Q: What does r2SCAN+D3(BJ) give for HfSn4S8Se2 [C2/m] (under biaxial strain of +3% in the (001) plane, other dimensions fixed)?
A: The computed electronic band gap is 0.85 eV.

Task: estimate the HSE06 result for PbHg3Te4 [P-43m].
Answer: computed electronic band gap 0.41 eV

Task: estimate the GFN1-xTB (tight binding) result for W2MoReSe8 [Imm2] (remark: doubtful: it relaxed to a cell whose proportions differ from the given one's by over 8%).
Answer: computed electronic band gap 0.00 eV

Task: estimate the HSE06 result for BaLaFeRuO6 [P-421m].
Answer: computed electronic band gap 0.00 eV

Q: What does HSE06 give for TaCo4Au [F-43m] (non-spin-polarized)?
A: The computed electronic band gap is 0.00 eV.

Task: estimate the PBEsol+DMFT result for Ca3Mo2O7 [I4/mmm] (lattice fixed to that of Ca3Mn2O7).
Answer: computed electronic band gap 0.00 eV

Q: What does HSE06 give for Ba2SrY3Ag3In3 [Imm2]?
A: The computed electronic band gap is 0.00 eV.

Q: What does GGA-PBEsol give for Mg2Al2FeS6 [C2/m]?
A: The computed electronic band gap is 0.00 eV.

Q: What does r2SCANh give for MgGa2SSe3 [P1] (+2% uniaxial strain along [001], other dimensions held)?
A: The computed electronic band gap is 3.06 eV.

Q: What does GGA-PBEsol give for Y4CSeS [Imma]?
A: The computed electronic band gap is 0.00 eV.

Task: estimate the r2SCANh result for lithium metavanadate (LiVO3) [R-3].
Answer: computed electronic band gap 3.88 eV
Measurements on LiVO3 (C2/c) find a band gap of 3.1 eV (powder, 295 K, diffuse reflectance).

Task: estimate the LDA result for strontium metatantalate (SrTa2O6) [P-31m] ((10-10) in-plane biaxial strain of -1.2%).
Answer: computed electronic band gap 4.34 eV
In the lab, unstrained SrTa2O6 (Pnma) shows a band gap of 4.4 eV (powder, diffuse-reflection absorption spectroscopy).

Q: What does r2SCAN+rVV10 give for Ca2TeCl2 [P-3m1]?
A: The computed electronic band gap is 3.07 eV.

Q: What does r²SCAN give for Zr2Ti2S7Se [Cm]?
A: The computed electronic band gap is 0.26 eV.

Q: What does HSE06 give for AuAgCu2In2 [P3m1]?
A: The computed electronic band gap is 0.00 eV.

Q: What does BEEF-vdW give for Cu2HgSiO4 [Pmn21] (-2.25% uniaxial strain parallel to [010])?
A: The computed electronic band gap is 0.00 eV.